Zr3NiSb7 (Pnma): calculated and measured properties

Volume: calculated: r²SCAN 22.86 Å³/atom | lab: 22.50 Å³/atom (295 K, diffraction)